We ran r2SCAN meta-GGA on double perovskite WCa3O6 and found that its lattice parameter a is 5.524 Å, its unit-cell edge length b is 5.811 Å, its c-axis lattice parameter is 9.689 Å and its β angle is 124.46 °. Measurements on it find a = 5.54, b = 5.79 Å (powder XRD, on the paper's own axes).
When KClO4 (Pnma, No. 62) is calculated with RPBE, the lattice parameter a is 9.631 Å, the unit-cell edge length b is 5.969 Å and the c-axis lattice parameter is 7.750 Å. In experiments on it, a = 8.768, b = 5.624, c = 7.204 Å (120 K, diffraction, on the paper's own axes).
We ran AM05 on spinel Cr2HgSe4 and found that its lattice parameter a is 10.716 Å. Experiment gives it a = 10.743 Å (spinel).
When gillespite (FeBaSi4O10) is calculated with optB88-vdW, the lattice parameter a is 7.563 Å and the c-axis lattice parameter is 16.228 Å. As measured, FeBaSi4O10 (P4/ncc) has a = 7.516, c = 16.077 Å (gillespite).
When MnCsBr3 (P6_3/mmc, No. 194) is calculated with HSE06 hybrid DFT, the lattice parameter a is 7.804 Å and the c-axis lattice parameter is 6.561 Å. In experiments on it, a = 7.618 Å (CsNiCl3 type).
When cubic Laves phase Zn2Hf is calculated with vdW-DF3-opt2, the lattice parameter a is 7.275 Å. Experiment gives it a = 7.32 Å (diffraction).
We ran DFT (PBEsol) on malayaite (SnCaSiO5) and found that its lattice parameter a is 6.691 Å, its unit-cell edge length b is 8.906 Å, its c-axis lattice parameter is 7.169 Å and its β angle is 113.46 °. In the lab, SnCaSiO5 (C2/c) shows a = 6.668 Å (X-ray diffraction, on the paper's own axes).
When ScSI (Pmmn, No. 59) is calculated with DFT (PBE), the lattice parameter a is 3.924 Å, the unit-cell edge length b is 5.099 Å and the c-axis lattice parameter is 10.075 Å.
We ran HSEsol on Al2Li3 (R-3m, No. 166) and found that its lattice parameter a is 4.415 Å and its c-axis lattice parameter is 14.113 Å. Experiment gives it a = 4.508, c = 14.259 Å.
When InCl3 (C2/m, No. 12) is calculated with r2SCAN meta-GGA, the lattice parameter a is 6.492 Å, the unit-cell edge length b is 11.229 Å, the c-axis lattice parameter is 6.554 Å and the β angle is 108.37 °. As measured, it has a = 6.415, b = 11.09, c = 6.292 Å (229.99 K, X-ray diffraction, on the paper's own axes).
We ran r2SCAN meta-GGA on Heusler AlHfNi2 (Fm-3m, No. 225) and found that its lattice parameter a is 6.042 Å. When it is measured, a = 6.08 Å.
We ran r²SCAN+D3 on antifluorite Rb2S (Fm-3m) and found that its lattice parameter a is 7.708 Å. In experiments on Rb2S (Fm-3m), a = 7.65 Å (antifluorite).